Simulation summary

SCAN gives MgPtO2 (space group R-3m, #166) (uniaxial [11-20] strain of +3%) a calculated band gap of 0.00 eV. r²SCAN+D3(BJ) predicts that B6N5P (space group Amm2, #38) has a calculated smallest direct gap of 1.218 eV. PBE predicts that CdS (space group P6_3mc, #186) (+1.5% strain along the [0001] axis, no transverse cell relaxation) has a calculated smallest direct gap of 1.129 eV. Measurements on unstrained CdS (sphalerite, F-43m) find a band gap of 2.4 eV. PBEsol gives Sc3In3GaN7 (space group R3m, #160) (biaxially strained by +0.75% in the (0001) plane) a lattice constant a of 3.224 Å, a lattice constant c of 54.43 Å, a density of 6.581 g/cm³, a mean distance to the nearest neighbour of 2.250 Å, a shortest distance from Ga to its first shell of neighbours of 2.190 Å and a longest distance from Ga to its first shell of neighbours of 2.194 Å. PBE predicts that MnPbO4 (space group Cmmm, #65) has a density of 7.485 g/cm³, a mean distance to the nearest neighbour of 1.962 Å, a lattice constant a of 6.697 Å, a lattice constant b of 6.819 Å, a lattice constant c of 3.169 Å and a mean distance from the Pb site to its 6 nearest neighbours of 2.180 Å. PBE gives YLuV2O8 (space group I-4m2, #119) (biaxially strained by +3% in the (001) plane, cell otherwise fixed) a calculated smallest direct gap of 2.928 eV. TPSS predicts that antiperovskite Mn3ZnC (space group Pm-3m, #221) (spin-unpolarized) has a density of states within about 0.4 eV of the Fermi level of 1.594 states/eV per atom. PBEsol predicts that Cr3Ge (space group Pm-3m) (remark: doubtful) has a mean Fermi velocity of 2.242 10⁵ m/s. PBE+D3(BJ) gives TiReSe4 (space group P-6m2, #187) (cell parameters taken from WReSe4) a density of states within about 0.2 eV of the Fermi level of 0.748 states/eV per atom, a spin polarisation near the Fermi level of 19.64 % and a largest spin moment on one atom of 0.380 μB. PBE+D3 gives a two-dimensional crystal of CdI2 (in-plane εxx = εyy = -0.8%) a calculated smallest direct gap of 2.647 eV. r²SCAN+rVV10 gives ordered ReS0.5Se1.5 (space group P3m1, #156) (remark: doubtful: it includes the strain energy of another functional's geometry) a formation energy of -0.17 eV per atom. r²SCAN predicts that zincblende BaS has a volume of 43.6 Å³ per atom. As measured, BaS (Fm-3m) has a volume of 32.58 Å³/atom (diffraction). LDA predicts that TaMoS3Se (space group P3m1, #156) (uniaxial [1-100] strain of +1%) has a density of states within about 0.2 eV of the Fermi level of 0.437 states/eV per atom, an energy relative to the unstrained cell of 1.041 meV/atom and a uniaxial stress, positive in tension of 1.858 GPa. PBE gives a two-dimensional crystal of ZrAsBr (in-plane εxx = εyy = +2%) a mean distance to the nearest neighbour of 2.723 Å, a height between the outermost atoms of 3.187 Å, a shortest distance from Zr to its first shell of neighbours of 2.624 Å and a longest distance from Zr to its first shell of neighbours of 2.920 Å. LDA gives ScN (space group Fm-3m, #225) (remark: without LO-TO splitting) a highest zone-center phonon of 317 cm⁻¹. Measurements on ScN (Fm-3m) find a highest zone-centre phonon of 340.7 cm⁻¹ (film, spectroscopic ellipsometry). r²SCAN gives Pt2GeSi (space group Pmma) a calculated band gap of 0.00 eV.